Simulation summary

Task: estimate the r²SCAN result for substitutional N (N(Si)) in diamond cubic silicon (Fd-3m) (1 in 54).
Answer: substitution energy E_sub 1.6 eV

Q: What does LDA give for CoNiGeSi (Pmc21)?
A: The a-axis length is 3.219 angstrom, the b-axis lattice constant is 5.742 angstrom, the c-axis lattice parameter is 5.192 angstrom, the density is 7.555 g cm⁻³, the mean nearest-neighbor separation is 2.263 angstrom and the closest atom–atom distance is 2.231 angstrom.

Q: What does GLLB-SC give for an ultrathin sheet of CaH2O2 (P-3m1) (3 layers)?
A: The directional harmonic mean hole mass ⟨1/m_h*⟩⁻¹ is 1.665 mₑ.

Task: estimate the GGA-PBEsol result for a (0001)-oriented surface of trigonal tellurium (P3_121) (6.0 Å film).
Answer: mean nearest-neighbor separation 3.030 angstrom, distance between the top and bottom atomic planes of the slab 3.472 angstrom and closest atom–atom distance 3.030 angstrom

Q: What does HSE06@PBE give for a sheet of Al2Ga2TeSeS2 (remark: doubtful)?
A: The valence band maximum below the vacuum level is 5.9 eV.

Q: What does HSE06@PBE give for a sheet of Bi2OS2 (P4/nmm) (2 layers)?
A: The valence band maximum below the vacuum level is 5.2 eV.

Task: estimate the HSE06 result for a (11-20)-oriented surface of Ga4AlP2As3 (R3m) (7.9 Å film).
Answer: E_vac − E_CBM 3.9 eV

Q: What does PET-OMat-S (machine-learned potential) give for ordered InAs0.75P0.25 (Cm)?
A: The excess enthalpy over a mechanical mixture of P63mc InP and P63mc InAs is 5.503 meV/atom.

Task: estimate the GGA-PBE result for CoFe (R-3m) (remark: doubtful).
Answer: electronic density of states near the Fermi level (within about 0.4 eV) 0.689 states/eV per atom and spin polarization ratio near the Fermi energy -57.16 %

Task: estimate the LDA result for a (0001)-oriented surface of Zr3N2 (R-3c) (7.9 Å film).
Answer: vacuum work function 4.7 eV

Task: estimate the GGA-PBEsol result for Ru substituting for Fe (site 2 of 3) in Fe6Co2PtNi3 (Amm2) (16.7% Ru).
Answer: a-axis length 3.564 angstrom, b-axis lattice constant 5.049 angstrom, c-axis lattice parameter 15.13 angstrom, ⟨d⟩ from the doped site to its 12 NNs 2.543 angstrom and lattice volume change on a per-atom basis 1.067 %

Q: What does HSE06@PBE give for the (100) surface of LaSi2NbO8 (I-4m2) (6.9 Å film)?
A: The valence band maximum below the vacuum level is 8.4 eV.

When Ta2O5 (phase not stated) is measured, the band gap is 3.85 eV (crystalline).
Task: estimate the HSE06@PBE result for tantala (Cmmm).
Answer: computed energy band gap 3.9 eV

When WP2 (Cmc21) is measured, the volume is 14.64 Å³/atom (diffraction).
Task: estimate the GGA-PBE result for β-tungsten diphosphide.
Answer: average volume per atom 15 Å^3/atom

Q: What does EAM (force field) give for Co2FeAl (P4/mmm)?
A: The lowest zone-center optical phonon frequency (negative if imaginary) is 188.2 cm-1.

Task: estimate the r²SCAN result for a (110)-oriented surface of WMoN (Imma) (7.5 Å film).
Answer: vacuum work function 4.3 eV

Task: estimate the GGA-PBE result for a neutral Mo-on-Ta antisite (Mo(Ta)) in TaWMoN3 (R3) (24-atom cell).
Answer: electronic density of states near the Fermi level (within about 0.4 eV) 0.493 states/eV per atom

Q: What does MEAM (force field) give for a (11-20)-oriented surface of MnCoNi (P3m1) (4.9 Å film)?
A: The E_surf is 1.8 J/m^2.

Q: What does PBE+D3(BJ) give for an ultrathin sheet of ordered InSe0.5S0.5 (R3m) (1 layer) (remark: doubtful)?
A: The E_vac − E_CBM is 4.6 eV.

Task: estimate the r2SCAN+D4 result for a (11-20)-oriented surface of Li4AgCuSb2 (R3m) (4.6 Å film).
Answer: E_vac − E_CBM 2.7 eV

Q: What does LAK give for As substituting for Se in SnGe2SeTe2 (P3m1) (1 in 4) (remark: doubtful: it includes the strain energy of another functional's geometry)?
A: The substitution energy E_sub is 1.0 eV.

Task: estimate the HSE06@PBE result for the (11-20) surface of AgSbSeTe (P3m1) (4.2 Å film).
Answer: computed lowest direct bandgap 2.384 eV

In experiments on LiF (Fm-3m), the electron affinity is 1 eV (nanostructure, 15 nm nanocrystalline film on Si(001), not epitaxial, (e).
Q: What does PBE+D3(BJ) give for the (001) surface of LiF (Fm-3m) (16.0 Å film)?
A: The E_vac − E_CBM is 0.8 eV.

Q: What does GGA-PBEsol give for the (11-20) surface of Cu2CdSn (P-6m2) (8.4 Å film)?
A: The electronic density of states near the Fermi level (within about 0.2 eV) is 0.490 states/eV per atom.

Q: What does PBE+D3(BJ) give for LiIn2 (P-3m1)?
A: The electronic density of states near the Fermi level (within about 0.2 eV) is 0.314 states/eV per atom and the average v_F is 9.538 10⁵ m/s.

Q: What does LAK give for an ultrathin sheet of HfZrS2Se2 (Cm) (1 layer)?
A: The computed lowest direct bandgap is 1.132 eV.

Task: estimate the LDA result for ilmenite-type magnesium metastannate (remark: doubtful: it includes the strain energy of another functional's geometry).
Answer: formation energy from the elements -2.5 eV atom⁻¹

Q: What does GGA-PBE give for a neutral Si-on-Ge antisite (Si(Ge)) (site 7 of 10) in ordered Ge0.625Si0.375 (P1) (32-atom cell, Si-rich)?
A: The ΔE_f is 0.0 eV.

Task: estimate the PBE+D3(BJ) result for a neutral Si vacancy (site 2 of 3) in SnSi3C4 (P3m1) (under -1.5% of biaxial strain in the (0001) plane (on the ordered crystal's own axes), 32-atom cell) (remark: doubtful).
Answer: total spin moment m_s of the cell 0.311 Bohr magnetons and largest single-site spin moment (m_max) 0.049 Bohr magnetons

Q: What does GGA-PBE give for a (11-20)-oriented surface of CuPt-ordered InAs0.5Sb0.5 (6.7 Å film)?
A: The E_surf is 0.4 J/m^2.

Q: What does GGA-PBEsol give for a (11-20)-oriented surface of HfOTe (P3m1) (7.1 Å film)?
A: The E_surf is 0.4 J/m^2.

Task: estimate the PBE+D3(BJ) result for an ultrathin sheet of tetragonal barium tetrafluorostannate (2 layers).
Answer: E_vac − E_CBM 2.1 eV